Relaxed structures from a DFT study of Bi on Al's site in MgAl2O4 (Fd-3m)

They can include metastable forms and reference structures, such as a clean host or a free molecule. Learned potentials proposed many of the starting structures, and made any amorphous part.

A periodic cell (Al23BiMg12O48, charge +2), relaxed in HSE06 with forces of up to 0.26 eV/Å left:
84
Lattice="-8.0847 -4.0424 4.0424 -4.0424 4.0424 8.0847 -4.0424 8.0847 -4.0424" pbc="T T T"
O -5.909 6.162 -1.922
Al -4.009 6.158 -1.922
O -9.971 3.957 -0.104
O -4.149 6.186 -0.07
O -5.957 7.957 -0.116
Al -2.022 2.021 0.011
Al -8.054 4.043 -0.029
Al -6.062 6.063 0
O -3.923 1.907 0.117
O -6.166 4.17 0.116
O -7.974 5.942 0.069
Mg -7.026 9.146 0.943
Mg -7.048 1.005 1.017
Mg -11.138 5.055 0.987
O -3.923 0.102 1.908
O -10.204 1.918 1.921
O -2.135 1.908 1.914
O -7.979 4.127 1.888
Al -8.114 5.968 1.92
O -6.214 5.965 1.922
Al -2.025 0.008 2.015
Al -4.041 2.021 2.021
Al -6.055 4.034 2.027
O -8.221 7.949 1.998
O -8.17 -0.098 2.143
Al -10.012 0.025 2.113
O -5.946 2.135 2.128
O -4.157 3.941 2.134
O -10.003 6.167 2.122
O -12.229 3.957 2.154
Mg -5.058 -1.005 3.007
Mg -4.982 7.023 2.986
Mg -9.069 3.03 3.055
O -8.204 -1.908 3.92
O -4.158 2.135 3.926
O -5.95 3.925 3.934
O -8.223 6.041 3.901
O -10.127 7.949 3.904
O -9.981 -0.098 3.955
Al -8.083 0 4.042
Al -6.058 2.022 4.031
Al -4.036 4.042 4.037
Al -10.205 5.968 4.011
Bi -8.08 8.087 4.046
O -6.184 0.098 4.129
Al -12.154 4.042 4.071
O -10.237 4.127 4.146
O -7.961 1.908 4.164
O -12.056 5.941 4.151
O -6.037 8.22 4.18
O -7.942 10.13 4.182
Mg -11.107 1.005 5.077
Mg -7.027 4.997 5.098
Mg -11.182 9.146 5.099
O -7.996 0.098 5.941
O -10.203 5.965 5.911
Al -6.154 -0.025 5.971
O -6.162 1.873 5.963
O -12.009 4.17 5.959
O -3.932 4.16 5.951
Al -8.094 2.022 6.066
Al -10.097 4.034 6.07
Al -12.125 6.063 6.063
O -7.945 8.22 6.088
O -9.997 2.135 6.179
O -8.191 3.925 6.175
O -14.047 6.162 6.216
O -5.961 6.212 6.164
O -12.241 7.957 6.168
Mg -5.096 3.089 7.029
Mg -9.118 -1.005 7.067
Mg -9.139 7.023 7.143
O -8.199 2.135 7.967
O -9.991 3.941 7.968
O -12.195 6.186 7.976
Al -10.104 2.021 8.084
Al -8.088 4.042 8.089
Al -14.046 6.158 8.116
O -10.217 0.102 8.202
O -12.008 1.907 8.202
O -6.174 4.16 8.193
O -10.211 1.908 9.99
Al -10.11 0.008 10.099
Al -12.114 2.021 10.103

A periodic cell (Al23BiMg12O48, charge +1, net moment 1 μB), relaxed in HSE06 with forces of up to 0.21 eV/Å left:
84
Lattice="-8.0847 -4.0424 4.0424 -4.0424 4.0424 8.0847 -4.0424 8.0847 -4.0424" pbc="T T T"
O -5.912 6.161 -1.926
Al -3.991 6.159 -1.919
O -9.947 3.968 -0.118
O -4.16 6.203 -0.053
O -5.972 7.956 -0.113
Al -2.022 2.023 0.007
Al -8.042 4.042 -0.04
Al -6.061 6.064 0
O -3.925 1.905 0.118
O -6.151 4.171 0.113
O -7.963 5.924 0.053
Mg -7.062 1.009 1.017
Mg -11.154 5.014 0.971
Mg -7.047 9.13 0.955
O -3.928 0.102 1.911
O -2.137 1.908 1.915
O -7.965 4.118 1.864
Al -8.132 5.97 1.92
O -6.211 5.966 1.925
O -8.264 7.903 1.896
Al -2.025 0.003 2.02
O -10.172 1.953 1.953
Al -4.04 2.021 2.021
Al -6.055 4.04 2.022
Al -10.013 0.049 2.112
O -5.944 2.134 2.127
O -4.153 3.941 2.131
O -10.037 6.131 2.088
O -8.158 -0.104 2.161
O -12.243 3.968 2.178
Mg -5.057 -1.009 3.022
Mg -4.996 7.04 3.007
Mg -9.054 3.071 3.071
O -8.208 -1.924 3.917
O -4.156 2.138 3.924
O -5.945 3.925 3.933
O -8.267 5.936 3.858
O -10.229 7.903 3.86
O -9.964 -0.104 3.967
Al -8.083 0 4.042
Al -6.058 2.019 4.035
Al -4.034 4.043 4.036
Al -10.205 5.97 3.993
Bi -8.086 8.082 4.039
O -6.201 0.104 4.118
Al -12.165 4.042 4.082
O -7.958 1.924 4.167
O -10.261 4.118 4.16
O -12.072 5.924 4.162
O -5.938 8.267 4.225
O -7.897 10.232 4.227
Mg -11.108 1.009 5.063
Mg -7.044 5.002 5.081
Mg -11.17 9.13 5.078
O -8.007 0.104 5.924
O -3.931 4.16 5.947
O -10.199 5.966 5.914
Al -6.151 -0.049 5.973
O -6.158 1.874 5.966
O -12.012 4.171 5.974
Al -8.09 2.019 6.067
Al -10.102 4.04 6.069
Al -12.125 6.064 6.063
O -9.998 2.134 6.181
O -8.192 3.925 6.18
O -14.051 6.161 6.213
O -5.965 6.211 6.16
O -12.238 7.956 6.153
O -7.9 8.268 6.187
Mg -5.079 3.082 7.046
Mg -9.103 -1.009 7.068
Mg -9.118 7.04 7.129
O -8.201 2.138 7.969
O -9.994 3.941 7.972
O -12.178 6.203 7.965
Al -10.104 2.021 8.085
Al -8.089 4.043 8.091
Al -14.044 6.159 8.133
O -10.214 0.101 8.197
O -12.007 1.905 8.2
O -6.178 4.16 8.194
O -10.21 1.908 9.988
Al -10.105 0.003 10.1
Al -12.118 2.023 10.103

A periodic cell (Al23BiMg12O48), relaxed in HSE06:
84
Lattice="-8.0847 -4.0424 4.0424 -4.0424 4.0424 8.0847 -4.0424 8.0847 -4.0424" pbc="T T T"
Al -6.068 8.083 -2.016
O -5.914 6.16 -1.931
Al -3.973 6.161 -1.915
O -9.92 3.979 -0.134
Al -8.027 4.043 -0.056
O -5.99 7.955 -0.109
Al -2.021 2.024 0.004
O -7.95 5.906 0.033
Al -6.062 6.064 0
O -4.173 6.222 -0.034
O -3.926 1.903 0.119
O -6.133 4.172 0.108
Mg -7.08 1.011 1.015
Mg -11.171 4.964 0.954
Mg -7.072 9.112 0.97
O -7.949 4.106 1.837
O -8.305 7.859 1.813
O -3.933 0.102 1.914
O -2.138 1.909 1.917
Al -8.15 5.966 1.915
O -6.209 5.967 1.93
O -10.14 1.99 1.985
Al -4.04 2.021 2.021
Al -6.055 4.044 2.016
Al -10.013 0.074 2.112
O -5.942 2.134 2.125
O -4.148 3.941 2.128
O -10.067 6.095 2.057
O -8.146 -0.111 2.179
O -12.259 3.979 2.205
Mg -5.056 -1.011 3.04
Mg -5.011 7.058 3.031
Mg -9.037 3.121 3.088
O -8.308 5.845 3.817
O -10.312 7.859 3.82
O -8.21 -1.942 3.915
O -4.155 2.14 3.923
O -5.941 3.926 3.931
O -9.946 -0.111 3.978
Al -8.083 0 4.042
Al -6.06 2.019 4.038
Al -4.033 4.042 4.034
Al -10.21 5.966 3.975
Bi -8.082 8.085 4.043
O -6.219 0.111 4.106
Al -12.181 4.042 4.098
O -7.956 1.942 4.169
O -10.288 4.106 4.176
O -12.091 5.906 4.174
O -5.853 8.311 4.264
O -7.857 10.325 4.267
Mg -11.11 1.011 5.045
Mg -7.062 5.009 5.063
Mg -11.155 9.112 5.053
O -8.019 0.111 5.906
O -3.929 4.159 5.943
O -10.194 5.967 5.915
Al -6.153 -0.073 5.972
O -6.155 1.876 5.97
O -12.017 4.172 5.992
Al -8.086 2.019 6.065
Al -10.109 4.044 6.07
Al -12.125 6.064 6.063
O -12.233 7.955 6.135
Al -14.141 8.083 6.056
O -10 2.134 6.183
O -8.194 3.926 6.184
O -14.056 6.16 6.211
O -5.968 6.208 6.157
O -7.86 8.311 6.272
Mg -9.085 -1.011 7.069
Mg -5.061 3.075 7.064
Mg -9.094 7.058 7.114
O -8.202 2.14 7.97
O -9.996 3.941 7.977
O -12.159 6.222 7.952
Al -10.104 2.021 8.084
Al -8.09 4.042 8.092
O -10.211 0.102 8.192
O -12.006 1.903 8.199
O -6.182 4.159 8.196
Al -14.04 6.161 8.151
O -10.208 1.909 9.986
Al -12.121 2.024 10.104

A periodic cell (Al23BiMg12O48, charge -1, net moment 1 μB), relaxed in HSE06 with forces of up to 0.21 eV/Å left:
84
Lattice="-8.0847 -4.0424 4.0424 -4.0424 4.0424 8.0847 -4.0424 8.0847 -4.0424" pbc="T T T"
Al -6.077 8.084 -2.003
O -5.914 6.176 -1.934
Al -3.944 6.208 -1.896
O -3.806 4.349 -1.799
O -9.858 4.019 -0.168
Al -7.989 4.041 -0.096
O -6.027 7.956 -0.084
Al -2.018 2.02 -0.005
O -7.93 5.892 0.006
Al -6.063 6.061 -0.002
O -4.198 6.234 -0.008
O -3.925 1.903 0.108
O -6.1 4.167 0.079
Mg -11.21 4.87 0.914
Mg -7.091 1.019 1.012
Mg -7.109 9.097 1.019
O -7.919 4.06 1.772
O -8.318 7.776 1.802
O -3.94 0.103 1.91
O -2.148 1.911 1.915
Al -8.181 5.915 1.893
O -6.212 5.947 1.93
O -10.086 2.026 2.041
Al -4.042 2.02 2.019
Al -6.049 4.039 1.998
O -10.124 6.055 1.998
Al -10.014 0.109 2.111
O -5.934 2.129 2.124
O -4.144 3.936 2.128
O -8.142 -0.116 2.179
O -12.292 4.02 2.268
Mg -5.056 -1.023 3.046
Mg -9 3.21 3.125
Mg -5.063 7.068 3.066
O -8.413 5.633 3.712
O -10.33 7.773 3.805
O -8.211 -1.952 3.913
O -4.157 2.136 3.931
O -5.946 3.928 3.928
Al -10.233 5.915 3.943
O -9.944 -0.116 3.983
Al -8.084 -0.001 4.04
Al -6.064 2.019 4.043
Al -4.04 4.041 4.038
Bi -8.089 8.081 4.045
O -6.222 0.112 4.1
Al -12.223 4.04 4.138
O -7.955 1.948 4.169
O -10.353 4.061 4.206
O -12.12 5.89 4.196
O -7.757 10.531 4.367
Mg -11.113 1.019 5.033
Mg -7.098 5.066 5.026
Mg -11.106 9.097 5.016
O -8.025 0.112 5.9
O -3.93 4.152 5.944
O -10.195 5.948 5.914
Al -6.154 -0.113 5.972
O -6.159 1.864 5.966
O -12.046 4.167 6.027
Al -14.127 8.084 6.047
Al -8.082 2.019 6.06
Al -10.127 4.04 6.077
Al -12.126 6.061 6.062
O -12.209 7.956 6.099
O -10 2.129 6.189
O -8.196 3.929 6.178
O -14.058 6.176 6.21
O -5.968 6.217 6.157
Mg -9.076 -1.021 7.07
Mg -5.029 3.015 7.097
Mg -9.059 7.068 7.064
O -12.135 6.232 7.928
O -8.194 2.136 7.967
O -9.996 3.936 7.981
Al -10.106 2.02 8.082
Al -8.086 4.04 8.084
O -10.215 0.103 8.185
O -12.017 1.903 8.199
O -6.18 4.153 8.195
Al -14.022 6.207 8.18
O -13.931 4.348 8.317
O -10.211 1.91 9.975
Al -12.13 2.019 10.106

A periodic cell (Al23BiMg12O48, charge -2), relaxed in HSE06 with forces of up to 0.16 eV/Å left:
84
Lattice="-8.0847 -4.0424 4.0424 -4.0424 4.0424 8.0847 -4.0424 8.0847 -4.0424" pbc="T T T"
Al -6.087 8.093 -1.986
O -5.91 6.199 -1.934
Al -3.925 6.264 -1.887
O -3.784 4.417 -1.787
O -9.782 4.072 -0.207
Al -7.939 4.042 -0.144
Al -2.013 2.014 -0.013
O -6.054 4.166 0.047
O -7.905 5.888 -0.012
Al -6.061 6.063 0
O -4.218 6.239 0.01
O -6.069 7.961 -0.048
O -3.922 1.908 0.101
Mg -11.242 4.773 0.883
Mg -7.093 1.033 1.011
Mg -7.148 9.094 1.076
O -7.876 4.012 1.699
O -8.339 7.708 1.787
O -3.945 0.108 1.91
O -2.158 1.918 1.915
Al -8.2 5.861 1.884
O -6.212 5.927 1.934
Al -4.04 2.021 2.021
Al -6.036 4.034 1.986
O -10.165 6.019 1.96
Al -10.009 0.151 2.116
O -10.043 2.067 2.082
O -5.922 2.124 2.127
O -4.135 3.935 2.132
O -8.137 -0.111 2.183
O -12.332 4.072 2.343
Mg -5.052 -1.032 3.053
Mg -5.116 7.075 3.107
Mg -8.966 3.311 3.159
O -8.498 5.358 3.627
O -10.337 7.709 3.786
O -8.209 -1.955 3.916
O -4.158 2.134 3.941
O -5.949 3.938 3.931
Al -10.24 5.861 3.925
O -9.942 -0.111 3.988
Al -8.082 0 4.043
Bi -8.08 8.09 4.045
O -6.223 0.112 4.096
Al -6.068 2.029 4.055
Al -4.05 4.043 4.052
O -7.956 1.956 4.169
Al -12.269 4.042 4.186
O -10.425 4.012 4.249
O -12.137 5.888 4.22
O -7.669 10.811 4.455
Mg -11.114 1.033 5.032
Mg -7.14 5.145 4.984
Mg -11.048 9.094 4.977
O -8.028 0.112 5.902
O -10.191 5.927 5.912
Al -6.155 -0.15 5.969
O -6.16 1.857 5.965
O -3.929 4.148 5.951
Al -14.111 8.093 6.038
Al -8.07 2.029 6.057
Al -10.139 4.034 6.089
O -12.077 4.166 6.071
Al -12.125 6.063 6.063
O -12.173 7.961 6.056
O -9.997 2.124 6.203
O -8.194 3.938 6.176
O -14.059 6.199 6.214
O -5.962 6.227 6.163
Mg -9.017 7.075 7.009
Mg -9.072 -1.032 7.073
Mg -4.983 2.943 7.141
O -12.114 6.239 7.906
O -8.184 2.134 7.967
O -9.993 3.935 7.99
Al -10.104 2.021 8.085
Al -8.073 4.042 8.075
O -10.215 0.108 8.18
O -12.024 1.908 8.203
O -6.174 4.148 8.196
Al -14.012 6.264 8.2
O -13.911 4.417 8.341
O -10.21 1.918 9.967
Al -12.138 2.014 10.112

A periodic cell (Al23BiMg12O48, charge -3, net moment 1 μB), relaxed in HSE06 with forces of up to 0.17 eV/Å left:
84
Lattice="-8.0847 -4.0424 4.0424 -4.0424 4.0424 8.0847 -4.0424 8.0847 -4.0424" pbc="T T T"
Al -6.092 8.094 -1.969
O -5.912 6.213 -1.915
Al -3.912 6.268 -1.87
O -3.691 4.461 -1.698
Al -7.921 4.042 -0.162
O -9.772 4.072 -0.218
Al -2.008 2.009 -0.012
O -6.034 4.156 0.03
O -7.896 5.87 -0.033
Al -6.061 6.064 0
O -4.227 6.257 0.032
O -6.088 7.971 -0.031
O -3.923 1.913 0.091
Mg -11.251 4.737 0.874
Mg -7.112 1.03 1.006
Mg -7.179 9.066 1.155
O -7.865 4.014 1.689
O -8.431 7.666 1.696
O -3.951 0.112 1.91
O -2.158 1.919 1.918
Al -8.211 5.86 1.87
O -6.211 5.913 1.914
O -10.184 5.955 1.942
Al -4.04 2.021 2.021
Al -6.031 4.033 1.968
Al -9.981 0.188 2.144
O -10.025 2.13 2.1
O -5.923 2.123 2.124
O -4.13 3.93 2.132
O -8.115 -0.12 2.207
O -12.343 4.072 2.353
Mg -5.046 -1.029 3.071
Mg -5.196 7.104 3.139
Mg -8.957 3.347 3.168
O -8.505 5.363 3.62
O -10.428 7.667 3.694
O -8.205 -1.974 3.92
O -5.95 3.944 3.926
Al -10.254 5.86 3.914
O -9.918 -0.12 4.009
Al -8.082 0 4.043
O -4.158 2.13 3.951
Bi -8.084 8.079 4.038
O -6.247 0.12 4.076
Al -6.072 2.033 4.054
Al -4.052 4.043 4.054
O -7.96 1.974 4.165
Al -12.287 4.042 4.204
O -12.157 5.871 4.229
O -10.435 4.014 4.26
O -7.66 10.805 4.465
Mg -10.97 9.066 4.945
Mg -11.119 1.03 5.013
Mg -7.144 5.171 4.98
Al -6.183 -0.188 5.942
O -8.049 0.12 5.878
O -10.211 5.914 5.914
O -6.173 1.868 5.952
O -3.924 4.14 5.953
O -12.156 7.971 6.036
Al -14.094 8.094 6.032
Al -8.07 2.033 6.053
Al -10.156 4.033 6.094
O -12.095 4.157 6.09
Al -12.125 6.064 6.063
O -10.001 2.124 6.202
O -8.199 3.945 6.174
O -14.039 6.214 6.213
O -5.95 6.217 6.175
Mg -8.986 7.104 6.929
Mg -9.054 -1.029 7.078
Mg -4.978 2.914 7.146
O -12.092 6.257 7.897
O -8.174 2.13 7.967
O -9.993 3.93 7.995
Al -10.104 2.021 8.085
Al -8.071 4.043 8.073
O -10.215 0.112 8.174
O -12.034 1.913 8.202
O -6.172 4.14 8.201
Al -13.995 6.268 8.212
O -13.822 4.461 8.434
O -10.207 1.919 9.967
Al -12.137 2.009 10.117

A periodic cell (Al23BiMg12O48, charge -4), relaxed in HSE06 with forces of up to 0.14 eV/Å left:
84
Lattice="-8.0847 -4.0424 4.0424 -4.0424 4.0424 8.0847 -4.0424 8.0847 -4.0424" pbc="T T T"
O -5.924 6.239 -1.898
Al -3.922 6.276 -1.863
O -3.627 4.513 -1.576
Al -7.91 4.044 -0.186
O -9.77 4.075 -0.23
O -7.892 5.853 -0.058
Al -2.013 2.005 -0.016
O -6.026 4.153 0.013
Al -6.07 6.072 -0.005
O -6.117 7.991 -0.023
O -3.932 1.921 0.074
O -4.249 6.286 0.051
Mg -11.263 4.713 0.864
Mg -7.143 1.023 0.993
Mg -7.213 9.043 1.231
O -8.502 7.633 1.58
O -7.865 4.02 1.674
O -3.964 0.122 1.904
O -2.163 1.926 1.918
Al -6.033 4.035 1.946
O -10.197 5.909 1.927
Al -8.219 5.867 1.856
O -6.221 5.904 1.891
Al -4.049 2.027 2.011
Al -2.064 0.019 2.084
O -5.934 2.126 2.113
O -10.023 2.188 2.101
O -4.134 3.931 2.125
O -8.109 -0.129 2.224
Al -9.969 0.219 2.16
O -12.358 4.081 2.358
Mg -5.043 -1.016 3.098
Mg -8.958 3.383 3.168
Mg -5.287 7.138 3.155
O -8.517 5.383 3.612
O -10.506 7.632 3.623
O -8.204 -1.986 3.919
O -5.964 3.957 3.914
Al -10.272 5.862 3.906
O -9.894 -0.135 4.024
Al -8.086 0.004 4.039
O -6.277 0.141 4.05
Al -6.084 2.046 4.047
O -4.167 2.133 3.951
Al -4.064 4.048 4.051
Bi -8.104 8.088 4.055
O -7.976 1.995 4.153
Al -12.318 4.051 4.218
O -12.182 5.862 4.233
O -10.455 4.018 4.261
O -7.663 10.797 4.465
Mg -10.891 9.04 4.921
Mg -11.139 1.021 4.966
Mg -7.156 5.201 4.977
Al -6.206 -0.209 5.911
O -8.067 0.135 5.855
O -6.187 1.882 5.936
O -10.239 5.898 5.91
Al -8.078 2.041 6.044
O -3.926 4.138 5.951
O -12.15 7.982 6.012
Al -14.085 8.102 6.023
Al -10.184 4.031 6.094
O -12.12 4.155 6.102
Al -12.133 6.068 6.061
O -10.014 2.122 6.191
O -8.214 3.952 6.165
O -14.032 6.232 6.207
O -5.947 6.214 6.181
Mg -8.973 7.143 6.836
Mg -9.04 -1.016 7.079
Mg -4.984 2.894 7.145
O -12.084 6.275 7.886
O -8.174 2.129 7.96
O -10 3.927 7.993
Al -10.113 2.024 8.078
Al -8.075 4.047 8.064
O -10.224 0.121 8.165
O -12.052 1.921 8.196
O -6.176 4.139 8.2
Al -13.992 6.272 8.212
O -13.756 4.5 8.49
O -10.209 1.926 9.965
Al -12.142 2.006 10.113

A periodic cell (Al23BiMg12O48, charge +2), relaxed in DD-RSH-CAM with forces of up to 0.29 eV/Å left:
84
Lattice="-8.0847 -4.0424 4.0424 -4.0424 4.0424 8.0847 -4.0424 8.0847 -4.0424" pbc="T T T"
O -5.909 6.167 -1.917
Al -4.014 6.158 -1.924
O -9.97 3.951 -0.108
O -4.152 6.19 -0.078
O -5.952 7.955 -0.12
Al -2.022 2.021 0.011
Al -8.056 4.043 -0.027
Al -6.061 6.064 0
O -3.92 1.904 0.121
O -6.171 4.172 0.119
O -7.971 5.938 0.077
Mg -7.027 9.146 0.94
Mg -7.049 1.005 1.017
Mg -11.136 5.056 0.989
O -3.92 0.106 1.904
O -10.211 1.912 1.914
O -2.138 1.905 1.91
O -7.975 4.134 1.887
Al -8.109 5.969 1.923
O -6.213 5.96 1.917
Al -2.026 0.009 2.014
Al -4.04 2.021 2.021
Al -6.054 4.033 2.028
O -8.22 7.949 2.014
O -8.177 -0.101 2.147
Al -10.013 0.022 2.112
O -5.943 2.138 2.131
O -4.16 3.937 2.137
O -9.996 6.173 2.129
O -12.232 3.951 2.155
Mg -5.058 -1.005 3.008
Mg -4.98 7.024 2.986
Mg -9.071 3.029 3.053
O -8.207 -1.905 3.918
O -9.978 -0.101 3.948
O -4.16 2.138 3.921
O -5.946 3.921 3.93
O -8.221 6.058 3.904
O -10.111 7.949 3.905
Al -8.083 0 4.042
Al -6.059 2.022 4.031
Al -4.036 4.042 4.037
Al -10.202 5.969 4.016
Bi -8.08 8.087 4.046
O -6.187 0.101 4.135
Al -12.152 4.042 4.069
O -10.238 4.134 4.15
O -7.958 1.905 4.167
O -12.048 5.938 4.154
O -6.053 8.22 4.178
O -7.945 10.114 4.18
Mg -11.108 1.005 5.076
Mg -7.027 4.993 5.098
Mg -11.185 9.146 5.098
O -7.99 0.101 5.937
O -3.928 4.164 5.947
O -10.208 5.96 5.911
Al -6.153 -0.021 5.971
O -6.166 1.872 5.959
O -12.005 4.172 5.953
Al -8.094 2.022 6.066
Al -10.097 4.033 6.071
Al -12.125 6.063 6.063
O -7.946 8.219 6.072
O -9.993 2.138 6.182
O -8.194 3.921 6.179
O -14.042 6.167 6.215
O -5.957 6.213 6.168
O -12.245 7.955 6.173
Mg -5.096 3.093 7.029
Mg -9.117 -1.005 7.067
Mg -9.138 7.023 7.145
O -8.203 2.138 7.965
O -9.988 3.937 7.965
O -12.203 6.19 7.973
Al -10.104 2.021 8.084
Al -8.088 4.042 8.089
Al -14.049 6.158 8.111
O -10.22 0.106 8.205
O -12.004 1.904 8.204
O -6.177 4.164 8.196
O -10.214 1.905 9.987
Al -10.11 0.009 10.098
Al -12.114 2.021 10.103

A periodic cell (Al23BiMg12O48, charge +1, net moment 1 μB), relaxed in DD-RSH-CAM with forces of up to 0.23 eV/Å left:
84
Lattice="-8.0847 -4.0424 4.0424 -4.0424 4.0424 8.0847 -4.0424 8.0847 -4.0424" pbc="T T T"
O -5.912 6.165 -1.922
Al -3.995 6.159 -1.921
O -9.946 3.961 -0.121
O -4.162 6.208 -0.061
O -5.966 7.954 -0.117
Al -2.022 2.023 0.007
Al -8.045 4.042 -0.038
Al -6.061 6.064 0
O -3.922 1.902 0.122
O -6.156 4.174 0.117
O -7.961 5.919 0.061
Mg -7.063 1.01 1.017
Mg -11.152 5.016 0.973
Mg -7.049 9.127 0.95
O -3.925 0.105 1.907
O -10.177 1.949 1.948
O -2.14 1.905 1.912
O -7.962 4.124 1.863
Al -8.128 5.97 1.922
O -6.211 5.962 1.921
O -8.266 7.901 1.908
Al -2.026 0.004 2.019
Al -4.04 2.021 2.021
Al -6.055 4.039 2.022
Al -10.013 0.047 2.112
O -5.94 2.138 2.13
O -4.156 3.937 2.135
O -10.032 6.135 2.093
O -8.164 -0.107 2.165
O -12.246 3.961 2.179
Mg -5.057 -1.009 3.023
Mg -4.991 7.043 3.009
Mg -9.056 3.069 3.069
O -8.21 -1.921 3.914
O -4.159 2.141 3.919
O -5.941 3.921 3.929
O -8.267 5.948 3.857
O -10.217 7.901 3.859
O -9.96 -0.107 3.961
Al -8.083 0 4.042
Al -6.059 2.02 4.035
Al -4.034 4.043 4.036
Al -10.203 5.97 3.996
Bi -8.086 8.082 4.039
O -6.205 0.106 4.124
Al -12.163 4.042 4.08
O -7.955 1.921 4.17
O -10.261 4.124 4.163
O -12.064 5.919 4.164
O -5.95 8.269 4.226
O -7.897 10.219 4.227
Mg -11.108 1.01 5.062
Mg -7.045 4.998 5.08
Mg -11.175 9.127 5.076
O -8.001 0.106 5.92
O -3.927 4.164 5.943
O -10.204 5.962 5.914
Al -6.152 -0.047 5.973
O -6.163 1.873 5.962
O -12.008 4.174 5.968
Al -8.09 2.02 6.066
Al -10.102 4.039 6.07
Al -12.125 6.064 6.063
O -9.994 2.138 6.185
O -8.196 3.921 6.183
O -14.047 6.165 6.213
O -5.96 6.212 6.164
O -12.242 7.954 6.158
O -7.898 8.269 6.175
Mg -5.078 3.086 7.047
Mg -9.102 -1.009 7.068
Mg -9.116 7.042 7.134
O -8.206 2.141 7.966
O -9.99 3.937 7.969
O -12.186 6.208 7.962
Al -10.104 2.021 8.085
Al -8.089 4.043 8.091
Al -14.046 6.159 8.13
O -10.217 0.105 8.2
O -12.002 1.902 8.203
O -6.181 4.164 8.198
O -10.213 1.905 9.985
Al -10.105 0.004 10.099
Al -12.117 2.023 10.103

A periodic cell (Al23BiMg12O48), relaxed in DD-RSH-CAM:
84
Lattice="-8.0847 -4.0424 4.0424 -4.0424 4.0424 8.0847 -4.0424 8.0847 -4.0424" pbc="T T T"
Al -6.068 8.083 -2.016
O -5.914 6.163 -1.927
Al -3.975 6.162 -1.916
O -9.92 3.973 -0.137
Al -8.031 4.042 -0.052
O -5.984 7.952 -0.113
Al -2.02 2.023 0.004
O -7.948 5.901 0.041
Al -6.062 6.064 0
O -4.175 6.226 -0.041
O -3.922 1.9 0.124
O -6.139 4.175 0.113
Mg -7.08 1.012 1.015
Mg -11.169 4.967 0.956
Mg -7.075 9.106 0.962
O -7.946 4.112 1.837
O -8.31 7.854 1.82
O -3.929 0.105 1.91
O -2.142 1.905 1.914
Al -8.148 5.965 1.916
O -6.208 5.964 1.927
O -10.143 1.988 1.982
Al -4.04 2.021 2.021
Al -6.055 4.044 2.016
Al -10.011 0.074 2.114
O -5.939 2.138 2.128
O -4.151 3.937 2.132
O -10.064 6.097 2.06
O -8.152 -0.114 2.183
O -12.262 3.973 2.205
Mg -5.055 -1.012 3.04
Mg -5.003 7.063 3.035
Mg -9.039 3.118 3.086
O -8.311 5.853 3.814
O -10.305 7.854 3.815
O -8.213 -1.941 3.912
O -4.159 2.142 3.918
O -5.937 3.922 3.927
O -9.941 -0.114 3.973
Al -8.083 0 4.042
Al -6.06 2.019 4.038
Al -4.033 4.042 4.035
Al -10.209 5.965 3.977
Bi -8.082 8.085 4.043
O -6.224 0.114 4.111
Al -12.177 4.043 4.094
O -7.952 1.941 4.173
O -10.288 4.112 4.179
O -12.084 5.901 4.177
O -5.86 8.316 4.269
O -7.855 10.316 4.27
Mg -11.11 1.012 5.044
Mg -11.162 9.106 5.05
Mg -7.065 5.003 5.06
O -8.014 0.114 5.901
O -3.925 4.163 5.939
O -10.198 5.964 5.916
Al -6.154 -0.074 5.97
O -6.159 1.876 5.966
O -12.012 4.176 5.986
Al -8.087 2.019 6.065
Al -10.109 4.044 6.07
Al -12.125 6.064 6.063
O -12.238 7.952 6.141
Al -14.141 8.083 6.057
O -9.996 2.138 6.186
O -8.198 3.922 6.187
O -14.052 6.163 6.21
O -5.964 6.209 6.16
O -7.855 8.316 6.265
Mg -9.085 -1.012 7.07
Mg -5.058 3.082 7.066
Mg -9.09 7.063 7.122
O -12.166 6.226 7.95
O -8.207 2.142 7.966
O -9.993 3.937 7.973
Al -10.104 2.021 8.085
Al -8.09 4.042 8.092
O -10.215 0.105 8.196
O -12.001 1.9 8.203
O -6.186 4.163 8.2
Al -14.041 6.162 8.15
O -10.211 1.905 9.983
Al -12.121 2.023 10.105
